{"formula": "CuBiZrS4", "sg": "Imma", "xc": "PET-OMat-S (machine-learned potential)", "volume per atom [Å³ per atom]": 22.6}
{"formula": "rhombohedral IOY", "sg": "R-3m, #166", "xc": "rVV10", "volume per atom [Å³ per atom]": 24.0}
{"formula": "monoclinic Au3Pt", "sg": "C2/m, #12", "xc": "HISS", "volume per atom [Å³ per atom]": 16.8}
{"formula": "orthorhombic O5VW", "sg": "Amm2, #38", "xc": "DFT (r2SCAN)", "volume per atom [Å³ per atom]": 12.5}
{"formula": "MgHg4SeTe4", "sg": "R3m", "xc": "PET-OMAD-S (machine-learned potential)", "volume per atom [Å³ per atom]": 33.1}
{"formula": "GaNbO4", "sg": "C2/m", "case": "+4.5% biaxial strain in the (010) plane", "xc": "DFT (PBEsol)", "volume per atom [Å³ per atom]": 13.1, "experimental value": "unstrained GaNbO4 (C2): volume = 12.59 Å³/atom (diffraction)"}
{"formula": "rhombohedral F6NaRh", "sg": "R-3, #148", "case": "(0001) in-plane biaxial strain of -1.6%", "xc": "DFT (r2SCAN)", "volume per atom [Å³ per atom]": 13.8}
{"formula": "TaRh2Cu", "sg": "Pmmm", "xc": "DFT (r2SCAN)", "volume per atom [Å³ per atom]": 14.3}
{"formula": "4H-Cu", "xc": "EAM (force field)", "volume per atom [Å³ per atom]": 11.8, "experimental value": "Cu (Fm-3m): volume = 11.81 Å³/atom (diffraction)"}
{"formula": "Ga9NAs8", "sg": "P31m", "case": "+0.8% biaxial strain in the (10-10) plane", "xc": "GFN1-xTB (tight binding)", "volume per atom [Å³ per atom]": 22.8}
{"formula": "MgLaScIn", "sg": "Imm2", "xc": "hybrid DFT (HSE06)", "volume per atom [Å³ per atom]": 26.5}
{"formula": "orthorhombic InO4ScZn", "sg": "Imma, #74", "xc": "DFT (r2SCAN)", "volume per atom [Å³ per atom]": 12.3}
{"formula": "rhombohedral Fe3O6V", "sg": "R3, #146", "xc": "BEEF-vdW", "remark": "not the ground state", "volume per atom [Å³ per atom]": 10.4}
{"formula": "cubic La2MgY", "sg": "Fm-3m, #225", "xc": "DFT (r2SCAN)", "volume per atom [Å³ per atom]": 33.3}
{"formula": "tetragonal LuScSi", "sg": "I4/mmm, #139", "xc": "MACE-MPA-0 (machine-learned potential)", "volume per atom [Å³ per atom]": 21.9}
{"formula": "hexagonal BaSi2", "sg": "P6/mmm, #191", "xc": "DFT (r2SCAN)", "volume per atom [Å³ per atom]": 25.0, "experimental value": "volume = 26.87 Å³/atom (diffraction)"}
{"formula": "monoclinic KNO2", "sg": "Cm, #8", "xc": "hybrid DFT (HSE06)", "volume per atom [Å³ per atom]": 19.0, "experimental value": "volume = 18.41 Å³/atom (diffraction)"}
{"formula": "orthorhombic BaO6PbZr2", "sg": "Imm2, #44", "xc": "MS-B86bl", "volume per atom [Å³ per atom]": 15.1}
{"formula": "HfSnSe4", "sg": "C2/m", "xc": "r2SCAN+D3(BJ)", "volume per atom [Å³ per atom]": 25.8}
{"formula": "GeSnSe2", "sg": "P4/mmm", "xc": "DFT (r2SCAN)", "volume per atom [Å³ per atom]": 24.8}
{"formula": "rhombohedral CsF6Fe", "sg": "R-3m, #166", "xc": "hybrid DFT (HSE06)", "volume per atom [Å³ per atom]": 18.4}
{"formula": "tetragonal CsMg2P2Rb", "sg": "P4mm, #99", "xc": "vdW-DF3-opt2", "volume per atom [Å³ per atom]": 27.3}
{"formula": "MgMo2Se4", "sg": "Fd-3m", "xc": "DFT (r2SCAN)", "remark": "not the ground state", "volume per atom [Å³ per atom]": 23.9}
{"formula": "tetragonal S4SnZn3", "sg": "P4/mmm, #123", "xc": "hybrid DFT (HSE06)", "volume per atom [Å³ per atom]": 18.5}